[AM05] cubic InN, ε_biax = -0.8% in the (001) plane: strain energy per atom = 0.846 meV atom⁻¹, average in-plane stress (tensile positive) = -1.060 GPa
[SevenNet-l3i5 (machine-learned potential)] KTe [Pbam]: cell volume per atom = 37.8 Å³/atom [experiment: KTe (P63/mmc): volume = 42.70 Å³/atom (diffraction)]
[r²SCAN-L] Sr4GeTeI2 [P2/m], -1.5% [100] uniaxial strain: computed band gap = 0.35 eV
[DFT (PBEsol)] PbSnSSe [C2/m]: formation energy from the elements = -0.50 eV per atom
[r2SCAN meta-GGA] Sr2RuTlO6 [Fm-3m] (remark: not the ground state): formation energy from the elements = -1.85 eV per atom
[r2SCAN meta-GGA] Sr2Ag2NiO2Se2 [I4/mmm] (remark: doubtful; without LO-TO splitting): maximum zone-center phonon frequency (no LO-TO splitting) = 440 1/cm
[DFT (PBEsol)] NaTlS5 [Cm] (remark: without LO-TO splitting): maximum zone-center phonon frequency (no LO-TO splitting) = 465 1/cm
[r2SCAN meta-GGA] CaGaAlSe4 [Cmcm]: theoretical density = 4.074 g cm⁻³, average nearest-neighbor distance = 2.472 angstrom, a-axis lattice constant = 7.910 angstrom, lattice parameter b = 11.90 angstrom, length of lattice vector c = 7.840 angstrom, mean interatomic distance between selenium and its 2 nearest neighbouring atoms = 2.411 angstrom
[LDA+U] EuAg2GaGe [I4mm]: net spin moment = 1.41 μB per atom
[optB88-vdW] Pb4CdTe5 [R-3m]: computed minimum vertical band gap = 0.739 eV
[MACE-MPA-0 (machine-learned potential)] LaCu2Si3 [P6/mmm]: VRH shear modulus G = 29.61 GPa, Hill Young's modulus EH = 80.40 GPa, C11 = 118.8 GPa, C12 = 85.03 GPa, C13 = 61.29 GPa, C33 = 205.4 GPa
[r2SCAN meta-GGA] rutile-type ZrO2, at p = 8 GPa (remark: doubtful: two programs disagree under PBEsol): κl,avg (300 K) = 19.40 W m⁻¹ K⁻¹, c-axis lattice thermal conductivity at room temperature = 23.25 W m⁻¹ K⁻¹, κl,avg (300 K, no isotope scattering) = 19.66 W m⁻¹ K⁻¹ [experiment: ZrO2 (cubic, Fm-3m) at ambient pressure: thermal conductivity = 2 W/(m K) (ceramic); ZrO2 (phase not stated) at ambient pressure: thermal conductivity = 2 W/(m K) (273 to 1473 K)]
[GW (G0W0@r²SCAN)] ordered Ge0.25Sn0.75O2 [Pmmm], with the lattice vectors of HfSn3O8: computed minimum vertical band gap = 1.834 eV
[r2SCAN meta-GGA] TiNbGaC [P-6m2]: N(E) within ~0.2 eV of EF = 0.295 states/eV per atom
[DFT (PBEsol)] YPt2Pd [Cmmm]: N(E) within ~0.4 eV of EF = 0.674 states/eV per atom
[HSE06+BSE] GaAlB2N4 [R3m]: binding energy of the lowest Q = 0 exciton = 0.435 eV, lowest bright exciton energy = 4.404 eV, refractive index n at 589 nm with electron-hole interaction = 2.227
[PBEsol+DMFT] MnNiO2 [Cmmm]: max. long-lived d moment (PM state) = 4.790 μB, maximum short-time (τ = 0) d-shell moment = 4.810 μB
[PBEsol on HSE06 bands+SOC] TiSiC2 [P-4m2], -1.5% uniaxial strain along [110] (remark: doubtful): Tr(μh)/3 at room temperature = 139.6 cm²/Vs, average μh normal to the stress axis at room temperature = 178.0 cm²/Vs
[AM05] LiLa2AuO2Se2 [P-4m2]: orientationally averaged effective hole mass (harmonic average) = 0.476 m_e
[DFT (PBEsol)] ScAgSSe [Cm], -3% biaxial strain in the (010) plane, other dimensions held: computed band gap = 0.27 eV
[CHGNet 0.3.0 (machine-learned potential)] ordered In0.4Al0.6N [R3m], at p = 10 GPa: cell volume per atom = 12.0 Å³/atom
[DFT-LDA] MoRhAl [I4mm]: computed band gap = 0.00 eV
[HISS] Mg2Cd2Zn2Se3S3 [P1]: cell volume per atom = 23.9 Å³/atom
[r²SCAN+D3(BJ)-ATM] Ta2RhSi2 [P4/mbm]: N(E) within ~0.2 eV of EF = 0.546 states/eV per atom